Computed values

Crystal; Space group; System; Functional; Remark; Result; measured
Al2LaLuO6; R3; -; DFT-PBE; -; volume per atom 10.8 Å³/atom; -
Br7Ga4; R-3m; +1.5% biaxial strain in the (0001) plane; PET-MAD-S 1.6 (machine-learned potential); -; "elastic strain energy 1.505 meV/atom; mean in-plane stress (negative in compression) 0.468 GPa"; -
CuBiSeTe; R3m; -; DFT-PBEsol; -; volume per atom 30.0 Å³/atom; -
As3SbW; R-3c; -; DFT-PBE; -; DOS within ~0.2 eV of E_F 0.485 states/eV per atom; -
NbO6Sr2Ti; P4/mmm; -; DFT (LDA); without LO-TO splitting; top zone-centre optical mode 786 1/cm; -
MnCoPdNi; Pmm2; -; DFT-PBEsol; -; "unit-cell parameter a 2.630 Å; b lattice parameter 3.562 Å; unit-cell edge length c 5.199 Å; mass per unit volume 9.512 g/cc; mean nearest-neighbour (NN) spacing 2.460 Å; smallest first-neighbour distance of manganese 2.412 Å"; -
O9Pb3SnZr2; Amm2; -; PBE+U; -; volume per atom 14.9 Å³/atom; -
Cd3HgZn2S6; Cm; -1.2% uniaxial strain along [100]; DFT (r2SCAN); -; "unit-cell parameter a 14.82 Å; b lattice parameter 4.043 Å; unit-cell edge length c 9.734 Å; mass per unit volume 5.094 g/cc; mean nearest-neighbour (NN) spacing 2.419 Å; smallest first-neighbour distance of sulfur 2.333 Å"; -
AgPtRu2; P3m1; -3% biaxial strain in the (0001) plane; WC; -; DOS within ~0.4 eV of E_F 0.676 states/eV per atom; -
ordered Al0.25In0.75P; P-43m; +1% uniaxial strain along [110]; optB88-vdW; -; electron band mass 0.10 mₑ; -
Sn2GeSe6; P-31m; at 4.5 GPa; PBE+D3(BJ); without LO-TO splitting; top zone-centre optical mode 251 1/cm; -
C49 TiSi2; Cmcm; -; PET-MAD-S 1.6 (machine-learned potential); -; volume per atom 14.1 Å³/atom; TiSi2 (Fddd): volume 14.14 Å³/atom (diffraction)
ordered GeSe0.5Te0.5; Cm; +1.2% shear strain between [100] and [010]; DFT (r2SCAN); doubtful: a label or description may not fit the structure that was computed; "elastic strain energy 0.188 meV/atom; shear stress τ 0.182 GPa"; -
Ba2InO6Ta; P4/mmm; -; PET-OMat-S (machine-learned potential); -; volume per atom 14.9 Å³/atom; -
CHf2N2Nb; Imm2; -; DFT-PBEsol; -; DOS within ~0.2 eV of E_F 0.308 states/eV per atom; -
MgCdTe2; P3m1; -; vdW-DF; -; volume per atom 36.5 Å³/atom; -
HfO2; P3_121; -; SevenNet-l3i5+D3(BJ) (machine-learned potential); doubtful; volume per atom 24.8 Å³/atom; HfO2 (P21/c): volume 11.53 Å³/atom (diffraction)
AlLuO8Ta2; P2; -; DFT-PBEsol; -; ΔH_f -3.17 eV/atom; -
TaWCrC; P-3m1; -; DFT-PBEsol; -; DOS within ~0.2 eV of E_F 0.798 states/eV per atom; -
A15 Mo3Si; Pm-3n; -; PET-OMat-S (machine-learned potential); -; volume per atom 14.7 Å³/atom; volume 14.64 Å³/atom (diffraction)
chalcopyrite AgAlSe2; I-42d; -3% biaxial strain in the (100) plane; DFT-PBE; -; "unit-cell edge length c 10.79 Å; mass per unit volume 4.927 g/cc; mean nearest-neighbour (NN) spacing 2.471 Å; smallest first-neighbour distance of silver 2.660 Å; maximum distance from Ag to its first-shell neighbors 2.667 Å; ε_⊥ (normal to the (100) plane) 3.786 %"; unstrained AgAlSe2 (chalcopyrite, I-42d): a = 5.968, c = 10.77 Å (298 K), density 5.07 g/cm³ (X-ray)
As2HgPt; R3m; -; PET-MAD-S 1.6 (machine-learned potential); without LO-TO splitting; top zone-centre optical mode 217 1/cm; -
InP; -; +2.4% biaxial strain in the (001) plane; DFT-PBE; -; electron band mass 0.04 mₑ; unstrained InP (F-43m): electron mass 0.077 m_e (conductivity)
alpha-B2Mo; P6/mmm; -; DFT-PBEsol; -; volume per atom 8.6 Å³/atom; volume 8.36 Å³/atom (diffraction)
Pb2TiSnO6; I4mm; -; PBE0; -; calculated bandgap energy 4.01 eV; -
CaCd2S3; Cmmm; -; DFT-PBE; -; DOS within ~0.2 eV of E_F 0.169 states/eV per atom; -
CoPdSi4; R-3m; -; DFT (LDA); -; volume per atom 13.8 Å³/atom; -
Be2CuZnAl2; Pm; -; RPBE; -; calculated bandgap energy 0.00 eV; -
BaO4Sn3; Cm; -; rev-vdW-DF2; -; calculated bandgap energy 0.82 eV; -
wurtzite AlSb; -; +0.75% biaxial strain in the (0001) plane; MS2; -; electron band mass 0.17 mₑ; unstrained AlSb (F-43m): electron mass 0.3 m_e (approximate)
ordered CdTe0.5Se0.5; P-4m2; -4.5% biaxial strain in the (001) plane; DFT-PBE; -; volume per atom 31.5 Å³/atom; -
Co; I4/mmm; -; DFT-PBEsol; -; net spin moment 1.74 μ_B/atom; Co (hcp, P63/mmc): saturation moment per atom 1.7 μB